At the HSE06 hybrid DFT level, Mg2ZrGeN4 [P2/m] (lattice fixed to that of Mg2ZrSnN4) shows a theoretical E_gap of 1.20 eV.
According to WC, MnCrP2 [P6_3/mmc] has a theoretical E_gap of 0.00 eV.
According to HSE06 hybrid DFT, Sn2BiSbSe5 [Cmc2_1] has a theoretical E_gap of 0.42 eV.
According to DFT-LDA, ScYSe3 [P2_1/m] (lattice fixed to that of ScBiSe3) has a theoretical E_gap of 0.91 eV.
According to r2SCAN meta-GGA, Ba2SrCu3As3 [R32] has a theoretical E_gap of 0.00 eV.
At the GW (G0W0@r²SCAN) level, Cd3ZnS4 [R-3m] (at 8 GPa) shows a theoretical E_gap of 1.09 eV.
At the GGA-PBEsol level, Ir2Ni [Fmmm] shows a theoretical E_gap of 0.00 eV.
At the HSEsol level, Nb2C (diniobium carbide) [P-3m1] (+2.4% [1-100]/[11-20] shear strain) shows a theoretical E_gap of 0.00 eV. As measured, unstrained NbC0.5 (alloy, orthorhombic) has a band gap of 0 eV (a metal, no gap).
According to r2SCAN meta-GGA, cubic antiperovskite Ca3GeO (+3% (001) biaxial strain) has a theoretical E_gap of 0.00 eV. As measured, Ca3GeO (Imma) has an optical gap of 0.8 eV (from a Tauc plot for a direct gap, at room temperature, by diffuse reflectance, on a pressed powder).
According to DFT-LDA, MgPbSn2Se4 [P2/m] (+5.4% shear strain between [100] and [010]) has a theoretical E_gap of 0.00 eV.
According to HSE06+D3(BJ), InSbSSe2 [P3m1] (-1% uniaxial deformation along [11-20]) has a theoretical E_gap of 0.87 eV.
According to PBEsol+DMFT, KCrTeO6 [P312] (at 5 GPa) has a theoretical E_gap of 0.00 eV.
According to r2SCAN meta-GGA, Co6PtGe4 [P3m1] (+3% (0001) biaxial strain, out-of-plane dimension fixed) has a theoretical E_gap of 0.00 eV.
According to HSE06 hybrid DFT, Sc3SbIn2F14 [Imm2] (at 20 GPa) has a theoretical E_gap of 4.25 eV.
According to GGA-PBEsol, CuCdGe2As4 [I-4] has a theoretical E_gap of 0.00 eV.
At the rVV10 level, ReNb2WSe8 [Pmm2] shows a theoretical E_gap of 0.00 eV.